Simulation summary

Formula & Symmetry & Case & measured & Theory & Bulk modulus [GPa] \\
\hline
Cd2BaP2 & No. 164 & - & - & r²SCAN & 56 \\
Al2Ba & No. 74 & - & - & r²SCAN & 38 \\
Co2ErB2 & No. 139 & - & - & PBE & 146 \\
OsCr3B2 & No. 8 & - & - & r²SCAN & 206 \\
otavite (CdCO3) & No. 167 & - & bulk modulus 97 GPa (calcite structure, powder, 300 K, high-pressure energy-dispersive XRD) & PBE & 89 \\
InNi3H & No. 221 & - & - & r²SCAN & 183 \\
InScY & No. 62 & without spin polarization & - & r²SCAN & 59 \\
ZrScN2 & No. 141 & - & - & r²SCAN & 241 \\
Pt5HgP & P4/mmm & - & - & r²SCAN & 218 \\
Pa2O5 & No. 194 & without spin polarization & - & r2SCAN+U & 207 \\
Cu2AgLiO4 & No. 12 & - & - & r2SCAN+rVV10 & 87 \\
BeYB & No. 194 & - & - & r²SCAN & 114 \\
AuCsF6 & No. 148 & - & - & r2SCAN+rVV10 & 20 \\
BaPr2NiO5 & Immm & - & - & r²SCAN & 129 \\
O3-NaScO2 & R-3m & - & - & r²SCAN & 115 \\
Ga3Hf5 & No. 193 & - & - & r²SCAN & 128 \\